Calculated properties

## C4H7N3O3 [P21/c]
r2SCAN+rVV10 results
electron effective mass along the b axis: 5.8 mₑ
electron effective mass in a direction tilted 3 degrees from the c axis: 9.0 mₑ
m_e* at 3° from the (100) plane normal: 13 mₑ

## BaCaTe2 [C2/m]
r2SCAN+rVV10 shifted to the HSE06 gap results
real part of the refractive index at 589 nm with the electric field 29° off the a axis: 2.59
refractive index n_b at 589 nm: 2.59
principal refractive index at 589 nm (axis inclined 19° to c): 2.61

## AgAu intermetallic [Pmmn]
DFT-r2SCAN results
ω_p: 8.42 eV
root-mean-square Fermi velocity: 13.3 ×10⁵ m/s
figure of merit ρ_0λ: 9.42 ×10⁻¹⁶ Ω m²
minimum plasma frequency: 7.80 eV
maximum plasma energy ħω_p: 9.09 eV
resistivity–mean free path product along the best axis: 8.05 ×10⁻¹⁶ Ω m²
observed: Au0.5Ag0.5 (alloy, Fm-3m): plasma energy 9.02 eV (film, Drude term of a Drude plus two-critical-point model)

## FeIn2SbO7 [Imma]
r2SCAN+U shifted to the HSE06 gap results
calculated absorption edge offset above E_g: 1.10 eV
direct absorption edge (α = 10 μm⁻¹): 3.66 eV
direct-transition absorption coefficient α(589 nm): 0.00 per μm
ideal solar cell efficiency for a 0.5 μm thick absorber with direct absorption only: 4.1 %

## hafnium gold carbide Hf3AuC2 [P6_3/mmc]
DFT-r2SCAN results
ρλ product along the least favorable axis: 16.6 ×10⁻¹⁶ Ω m²

## Sr2Cu2ZnAl intermetallic [Ibam]
DFT-r2SCAN results
calculated bandgap: 0.00 eV

## BiCl2F [Immm]
r2SCAN + spin-orbit coupling results
r2SCAN+SOC band gap: 2.24 eV

## TbOF [R-3m]
DFT-r2SCAN results
formation energy from the elements: -4.24 eV per atom

## TiNb14Ir intermetallic [Cmmm]
DFT-r2SCAN results
magnitude of the Ti spin magnetic moment with spin-orbit coupling: 0.43 Bohr magnetons
net spin moment with SOC: 1.03 μB per formula unit

## silver palladium rhodium fluoride AgPdRhF6 [P4_2nm]
DFT-r2SCAN results
Ag 4d electron count per atom (filled states): 9.8
occupied Ag 4d band centre relative to the VBM: -1.08 eV
Pd 4d electron count per atom (filled states): 8.3
occupied Pd 4d band centre relative to the VBM: -2.52 eV
Rh 4d electron count per atom (filled states): 7.1
occupied Rh 4d band centre relative to the VBM: -2.16 eV

## Y8PtSe4S3 [R-3m]
DFT-r2SCAN results
lightness in the CIE L*a*b* color space: 64
redness (a*): 2
yellowness (b*): 9
colour coordinate C* (CIELAB): 9

## barium titanium oxide BaTi8O16 [P-1]
r2SCAN+U results
total magnetic moment per atom: 0.00 μB/atom

## magnesium cadmium selenide MgCdSe2 [Pc]
DFT-HSE06 results
calculated lowest direct bandgap: 2.21 eV
calculated band gap with SOC: 2.12 eV

## Mg2Am3Sb3O14 [R-3m]
DFT-r2SCAN results
mean Bader basin volume V_Bader of Mg: 5.2 Å3
mean Bader basin volume V_Bader of Am: 17.2 Å3
mean Bader basin volume V_Bader of Sb: 8.9 Å3
mean Bader basin volume V_Bader of O: 13.5 Å3

## C4H2Cl2N2 [P2_1/c]
DFT-HSE06 results
calculated bandgap: 4.89 eV

## Y2Ag5Zn12 intermetallic [R-3m]
DFT-r2SCAN results
ρλ product along the least favorable axis: 17.5 ×10⁻¹⁶ Ω m²